## Ir2O3 [R-3c], no spin
HSE06 results
average volume per atom: 10.8 Å3/atom

## cubic ThCe3O8 [Pm-3m, no. 221]
r2SCAN results
average volume per atom: 13.7 Å3/atom

## rhombohedral Ir8Bi3Sr9O36 [R3, no. 146]
r2SCAN results
average volume per atom: 15.4 Å3/atom

## Mg3N2 [Ia-3]
r2SCANh results
average volume per atom: 12.2 Å3/atom

## trigonal Cu3Mg4Si2 [P312, no. 149]
r2SCAN results
average volume per atom: 15.6 Å3/atom

## Pd6InBBi [F-43m]
PBEsol results
average volume per atom: 15.5 Å3/atom

## tetragonal NiFe3 [P4/nmm, no. 129]
r2SCAN results
average volume per atom: 11.5 Å3/atom

## tetragonal ScSiSe [P4/nmm, no. 129]
r2SCAN results
average volume per atom: 18.8 Å3/atom

## K4La10Te11 [P-3m1], no spin
r2SCAN+rVV10 results
average volume per atom: 39.2 Å3/atom

## orthorhombic Pt3Si [Immm, no. 71]
r2SCAN results
average volume per atom: 16.1 Å3/atom

## monoclinic Ni8NbZr7BAs7 [Pm, no. 6]
PBEsol results
average volume per atom: 14.5 Å3/atom

## tetragonal Sc4CO3 [I4/mmm, no. 139]
r2SCAN results
average volume per atom: 11.4 Å3/atom

## Mn2RuAg [P4/nmm]
r2SCAN results
average volume per atom: 14.8 Å3/atom

## PtSi [I4/mcm]
r2SCAN results
average volume per atom: 19.9 Å3/atom
lab value: PtSi (Pnma): volume = 14.95 Å³/atom (diffraction)

## orthorhombic Ti2CBi [Pmmn, no. 59], ISPIN = 1
r2SCAN+rVV10 results
average volume per atom: 17.6 Å3/atom

## triclinic Pt5RhGe2 [P-1, no. 2]
r2SCAN results
average volume per atom: 15.1 Å3/atom

## rhombohedral AlPtPdHf2Sb [R3m, no. 160]
r2SCAN results
average volume per atom: 20.3 Å3/atom

## Ni4IrN [Cmmm]
r2SCAN results
average volume per atom: 10.8 Å3/atom

## cubic BeZn3O4 [P-43m, no. 215], ISPIN = 1
r2SCAN+rVV10 results
average volume per atom: 10.2 Å3/atom

## orthorhombic Ti5Gd7O20 [Pmc21, no. 26]
r2SCAN results
average volume per atom: 13.5 Å3/atom

## triclinic SnZn7CuGe7N15 [P1, no. 1], ISPIN = 1
r2SCAN results
average volume per atom: 11.8 Å3/atom

## cubic ZrC53 [F-43m, no. 216]
r2SCAN results
average volume per atom: 6.0 Å3/atom

## Ni16Pt16Ge6Si24BAs [P1]
r2SCAN results
average volume per atom: 13.8 Å3/atom

## orthorhombic V12Ta4Ge3C12As3 [Pmm2, no. 25]
r2SCAN results
average volume per atom: 11.7 Å3/atom